fcc iridium (#225) | r2SCAN0 | bulk modulus B0: 419 GPa [measured: bulk modulus 355 GPa]
sodalite-type Ca4Al6WO16 (#217) | B3LYP | elastic constant C33: 115 GPa | elastic constant C44: 56.7 GPa | elastic constant C66: 56.7 GPa
AlB2-type CrB2 (P6/mmm) | BEEF-vdW (remark: in its own antiferromagnetic order) | net magnetization: 0.00 Bohr magnetons per atom
Tl4Ta2S11 (P-1) | AM05 | calculated E_gap: 1.44 eV